Simulation summary

compound & symmetry & system & functional & result & measured \\
\hline
V$_{6}$AuSn & Amm2, #38 & - & DFT-r2SCAN & net spin moment 0.00 μB/atom & - \\
Cs3AuCl2 & Immm & - & r²SCAN+rVV10 & incompressibility 14 GPa & - \\
CaIr$_{6}$Si$_{4}$ & P-6m2, #187 & 193Ir Mössbauer resonance & DFT-r2SCAN & mean isomer shift δ with respect to metallic iridium -0.52 mm/s & - \\
NbFeB & P-62m, #189 & - & DFT-r2SCAN & volume per atom 11.1 Å³/atom & volume = 11.22 Å³/atom (diffraction) \\